DFT results

GaP (space group No. 166), +4.5% shear strain between [11-20] and [1-100] by PBEsol (remark: doubtful) -> ⟨ε_∞⟩ 12.74, static refractive index n(0) averaged over directions 3.570; vs measured: unstrained GaP (F-43m): electronic permittivity = 9.2 (single crystal), refractive index = 3.02